Calculated properties

Crystal & Symmetry & Case & measured & Theory & Remark & Highest zone-center phonon [cm⁻¹] \\
\hline
cubic Na3TeF & Pm-3m, cubic & uniaxial strain ∥ [111]: +2.4% & - & r²SCAN+D4 & without LO-TO splitting & 239 \\
orthorhombic Ga2Al2N3As & Cmm2, orthorhombic & - & - & PET-OMAD-S (machine-learned potential) & without LO-TO splitting & 590 \\
trigonal Nb2Os & P-3m1, trigonal & - & - & HSE12s & without LO-TO splitting & 264 \\
Ag2ZnSiS2Se2 & Fmm2 & on the lattice of Ag2CdSiS2Se2 & - & HSE06 & without LO-TO splitting & 451 \\
monoclinic PbCdSn2Se4 & P2/m, monoclinic & ε_biax = +1.6% in the (001) plane, all other strains zero & - & LDA & without LO-TO splitting & 148 \\
tetragonal Ta3B2 & P4/mbm, tetragonal & - & - & PBEsol & without LO-TO splitting & 623 \\
Cd3HgS2Se2 & R3m & - & - & PET-OMat-S (machine-learned potential) & without LO-TO splitting & 262 \\
HfSnO4 & P2/c & - & - & PBEsol & without LO-TO splitting & 767 \\
BaRuAs & P4/nmm & +1% biaxial strain in the (001) plane & - & PET-OMat-S (machine-learned potential) & without LO-TO splitting & 248 \\
rhombohedral Pb2Si3 & R-3m, rhombohedral & - & - & LDA & without LO-TO splitting & 470 \\
HfSeH2 & R3m & - & - & r²SCAN & without LO-TO splitting & 1403 \\
tetragonal V5TaIr2 & P-4m2, tetragonal & - & - & SevenNet-l3i5 (machine-learned potential) & without LO-TO splitting & 278 \\
BaMoRuAs2 & I-4m2 & - & - & PBEsol & without LO-TO splitting & 269 \\
hexagonal SiSn & P-6m2, hexagonal & at 1 gigapascals & - & GFN1-xTB (tight binding) & without LO-TO splitting & 487 \\
ScInS2 & P63/mmc & - & - & N12 & without LO-TO splitting & 363 \\
trigonal Mg2Hg2SSe3 & P3m1, trigonal & -3% equibiaxial strain in (10-10) & - & r²SCAN & without LO-TO splitting & 357 \\
tetragonal Mg2CdZnTe4 & P-4m2, tetragonal & +1% equibiaxial strain in (110) & - & LDA+U & without LO-TO splitting & 293 \\
trigonal Rh2AlSi2 & P-3m1, trigonal & - & - & HSE06 & without LO-TO splitting & 386 \\
orthorhombic CGe2Si2 & Imm2, orthorhombic & - & - & PET-OMAD-S (machine-learned potential) & without LO-TO splitting & 589 \\
tetragonal BeZnGe2As4 & I-4, tetragonal & uniaxial strain ∥ [110]: +1% & - & HSE06 & without LO-TO splitting & 510 \\
monoclinic nitrogen dioxide & - & at 6 gigapascals & NO2 (Im-3) at ambient pressure: highest zone-centre phonon 1724 cm⁻¹ (Raman) & PET-MAD-S 1.6+D3(BJ) (machine-learned potential) & without LO-TO splitting & 1821 \\
tetragonal SrAuIn2Ge & I4mm, tetragonal & +1% strain along [110], no Poisson relaxation & - & r²SCAN & without LO-TO splitting & 196 \\
tetragonal Ta3Au & P4/mmm, tetragonal & - & - & PBEsol & without LO-TO splitting & 179 \\
orthorhombic CdZn2S2Se & C222, orthorhombic & - & - & r²SCAN & without LO-TO splitting & 317 \\